Simulation summary

Crystal; Symmetry; Case; experiment; Theory; θD from elastic constants [K]
L12 NiPt3; Pm-3m; -; -; DFT-PBEsol; 313.6
C2NbTi; P4/mmm; -; -; revPBE; 846.5
Heusler Rh2CuSn; Fm-3m; -; -; DFT-PBE; 332.4
Co4Ge4HfTi; Cmmm; -; -; DFT-PBE; 375.7
AlAs3Ga2; I-4m2; -; -; PET-OMAD-S+D3(BJ) (machine-learned potential); 324.8
Al3P2Sb; Imm2; -; -; MACE-MPA-0 (machine-learned potential); 403.3
SnZnTe2; R-3m; -; -; RPBE; 189.9
Ga3As2P; P3m1; -; -; DFT-PBEsol; 361.4
Al3AsP2; Cm; -; -; MACE-MPA-0 (machine-learned potential); 449.1
bct Sn; I4/mmm; -; Sn (phase not stated): Debye temperature 195 K (calorimetric, low temperature); PBE+D3; 111.0
HfWN2; P-6m2; -; -; DFT-PBEsol; 501.3
O4SiSn; C2221; -; -; MACE-MPA-0 (machine-learned potential); 307.5
bcc Fe; Im-3m; -; Debye temperature 467 K (α, bulk); DFT-PBEsol; 520.8
In2NP; Pmc21; -; -; DFT-PBE; 313.8
GeSiSn2; P21/m; -; -; MACE-MPA-0 (machine-learned potential); 213.6
FH2Sc; P4/mmm; -; -; PW91; 525.5
Zn3SeTe2; I-4m2; -; -; DFT-PBEsol; 237.5
O6Sr2TiZr; Amm2; initial space group Amm2; -; DFT (r2SCAN); 525.1
chalcopyrite-type P2SiZn; -; -; Debye temperature 445 K (chalcopyrite, calorimetric, 0 K value, low-temperature specific heat); DFT (r2SCAN); 519.1
Al2As2Ga3P3; R3m; -; -; PET-OMAD-S+D3(BJ) (machine-learned potential); 382.1
CsCl-type LaTe; -; -; LaTe (Fm-3m): Debye temperature 175 K (calorimetric, low-temperature specific heat); PET-MAD-S 1.6 (machine-learned potential); 184.8
PbSeO3; P21/m; -; -; r²SCAN+rVV10; 235.7
Al6MoNb; Cmmm; -; -; DFT (r2SCAN); 613.0
Al2CoCu; P4/mmm; -; -; DFT-PBEsol; 519.4